Computed values

the orthorhombic BeCd2SeTe2(100) surface (Imm2) (8.4 Å thick film) was studied in r²SCAN, where its theoretical band-gap energy equals 1.85 eV.
tetragonal ZrTi4 (I4/m) was studied in HSE06, where its theoretical band-gap energy equals 0.00 eV.
LaMgPd2Hg (F222) was studied in mBEEF, where its theoretical band-gap energy equals 0.00 eV.
tetragonal HfTi2Ge2 (P4/mbm) was studied in HSE06, where its theoretical band-gap energy equals 0.00 eV.
Within LDA, the monoclinic Pb6S5(110) surface (C2/m) (17.6 Å thick film) is found to have a theoretical band-gap energy of 0.00 eV.
Within r²SCAN-L, monoclinic MgHgZn2S4 (Cm) is found to have a theoretical band-gap energy of 1.23 eV.
The (010) facet of orthorhombic lithium aluminum selenide (LiAlSe2) (Pna21) (12.4 Å thick film) was studied in HSE06, where its theoretical band-gap energy equals 3.98 eV. Measurements on bulk LiAlSe2 (Pna21) find a band gap of 3.6 eV (powder, optical band gap).
orthorhombic Rb3Na6Sb2AsO12 (I222) was studied in LAK, where its theoretical band-gap energy equals 3.40 eV.
SrAgBi (R-3m) was studied in HSE06, where its theoretical band-gap energy equals 0.00 eV.
Within HSE06, cubic Fe5Rh3 (Im-3m) is found to have a theoretical band-gap energy of 0.00 eV.
the rhombohedral Rb2MnHgCl6(10-10) surface (R-3) (8.4 Å thick film) was studied in HSE06 (remark: not the ground state), where its theoretical band-gap energy equals 3.33 eV.
Within HISS, the orthorhombic Cu2SiS3(110) surface (Cmc21) (16.3 Å thick film) is found to have a theoretical band-gap energy of 2.96 eV. Experimentally, bulk Cu2SiS3 (phase not stated) has a band gap of 2.56 eV.